With PBE+D3(BJ), we obtain for the (110) surface of stishovite (SiO2) (space group P42/mnm) (11.9 Å film) an ionization energy of 8.10 eV. In experiments on SiO2 (amorphous), the ionisation energy is 9.4 eV.

With DFT (PBEsol), we obtain for Pb substituting for Bi in BiPd (space group P63/mmc, #194) (1 out of 16) a density of states within about 0.4 eV of the Fermi level of 0.516 states/eV per atom.

With DFT (PBEsol), we obtain for the (100) surface of anhydrite (CaSO4) (film 7.0 angstroms in thickness) a surface energy of 0.26 J/m2.

Calculations on Nb substituting for Hf (4-fold site) in Hf3Ge2 (space group P4/mbm) (1 in 18) with SCAN yield a density of states within about 0.4 eV of the Fermi level of 0.591 states/eV per atom.

With DFT (PBEsol), we obtain for the (010) surface of Al4P3As (space group Cm, #8) (film 9.8 angstroms in thickness) an electron affinity of 4.77 eV.

Calculations on InNb3 (space group Pm-3n, #223) with r2SCAN meta-GGA yield a volume of 18.7 Å³/atom. In experiments on it, the volume is 18.64 Å³/atom (diffraction).

With DFT (PBEsol), we obtain for a neutral Sn-on-Ge antisite in SnGeO4 (space group Pnc2) (24-atom cell) a mean outward shift of the defect site's first shell of neighbours of 0.115 Å and a largest shift of a host atom of 0.142 Å.

With PET-OMAD-S (machine-learned potential), we obtain for GeSi2C2Sn (space group I-4m2, #119) a formation energy of 0.40 eV/atom.

Calculations on rhombohedral Bi2Se3 (space group R-3m) with PET-OMAD-S+D3(BJ) (machine-learned potential) yield a formation energy of -0.39 eV/atom. Experiment gives it a formation enthalpy of -139.95 kJ/mol.

With EAM (force field), we obtain for Ni2CoFe2 (space group Imm2, #44) a bulk modulus of 148 GPa.

With WC, we obtain for Bi substituting for Ni in Ni2SiO4 (space group Fd-3m, #227) (1 out of 8) a net spin moment of the cell of 13 μB and a largest spin moment on one atom of 1.559 μB.

Calculations on AlSnAu3La (space group P2/m, #10) with DFT (PBE) yield a density of states within about 0.4 eV of the Fermi level of 0.402 states/eV per atom.

Calculations on BiNbLi2O6 (space group R-3, #148) with DFT (PBE) yield a calculated band gap of 1.27 eV.

With DFT (PBEsol), we obtain for Cd substituting for Al (next to 8 Al and 4 W) in Al5CoW2 (space group P4/mmm, #123) (1 out of 20) a substitution energy of 1.32 eV.

Calculations on Ga substituting for Si in 2H-SiC (space group P63mc) (under -0.75% of biaxial strain in the (0001) plane, 1 in 18) with rSCAN (remark: doubtful: it includes the strain energy of another functional's geometry) yield a substitution energy of 2.75 eV.

With LAK, we obtain for Sr substituting for Ba in Ba2LaCu3O6 (space group P4/mmm) (1 in 4) (remark: doubtful: it includes the strain energy of another functional's geometry) a substitution energy of -0.02 eV.

Calculations on Ga6P3Sb2As (space group Pm, #6) with r2SCAN meta-GGA yield a formation energy of -0.36 eV/atom.

Calculations on Sb substituting for Se (4-fold site) in SrK4Se2F2 (space group P4/mmm, #123) (Sb doping level: 12.5%) with PBE+D3(BJ) (remark: doubtful) yield a largest spin moment on one atom of 0.278 μB.

Calculations on a neutral missing Ba atom (site 2 of 2) in Ti2ZrBa3O9 (space group Cmm2, #35) (relative to the pure elements, supercell of 30 atoms) with RPBE (remark: doubtful: it includes the strain energy of another functional's geometry) yield a formation energy of 7.55 eV.

Calculations on a neutral missing Mo atom in WMoSe4 (space group P-6m2, #187) (relative to the pure elements, supercell of 24 atoms) with PET-OMat-S+D3(BJ) (machine-learned potential) yield a formation energy of 4.89 eV.

Calculations on an ultrathin sheet of SnGeC2 with DFT (PBE) yield an ionization energy of 4.66 eV.

With PW91, we obtain for a neutral Cu interstitial in rock-salt RbH (space group Fm-3m) (32-atom cell, H-rich) (remark: doubtful: it includes the strain energy of another functional's geometry) a formation energy of 1.81 eV.

With DFT (PBEsol), we obtain for Al5P3As2 (space group R3m, #160) a hole mass (harmonic mean over directions) of 0.300 m_e, a shear modulus (Hill average) of 43.16 GPa, a Young's modulus (Hill average) of 109.9 GPa, an elastic constant C11 of 147.0 GPa and an elastic constant C12 of 52.31 GPa.

With DFT (PBE), we obtain for the (001) surface of ZrHf2C3 (space group Immm, #71) (film 9.9 angstroms in thickness) a work function of 3.53 eV.

Calculations on the (111) surface of L12 FeNi3 (film 4.1 angstroms in thickness) with DFT-LDA yield a work function of 5.03 eV.

Calculations on a neutral missing Te atom (next to 5 Bi and 1 Sb) in a sheet of Bi3SbSe3Te3 (20-atom supercell) with DFT (PBEsol) (remark: doubtful) yield a work function of 4.91 eV.

With DFT (PBE), we obtain for Sb substituting for Te in K2Te (space group Fm-3m, #225) (1 out of 8) a calculated widest gap near the Fermi level of 1.339 eV and a calculated gap between filled and empty levels of 0.000 eV.

With revTPSS, we obtain for MgCaSi2O6 (space group R-3, #148) (remark: doubtful: it includes the strain energy of another functional's geometry) a formation energy of -2.86 eV/atom. When MgCaSi2O6 (diopside, C2/c) is measured, the formation enthalpy is -3200.6 kJ/mol (298 K).

With DFT (PBEsol), we obtain for a neutral Al antisite on the Ir site in B2 IrAl (space group Pm-3m, #221) (32-atom supercell) (remark: doubtful) a density of states within about 0.4 eV of the Fermi level of 0.258 states/eV per atom.

With WC, we obtain for NbTiO4 (space group Cmmm, #65) a density of states within about 0.2 eV of the Fermi level of 0.585 states/eV per atom.

Calculations on the (11-20) surface of PtCoO2 (space group R-3m) (7.1 Å film) with DFT (PBE) yield a density of states within about 0.2 eV of the Fermi level of 0.583 states/eV per atom.

Calculations on an ultrathin sheet of CdCaCl4 (space group C2/m, #12) (1-layer slab) with PBE+D3(BJ) yield an electron affinity of 3.95 eV.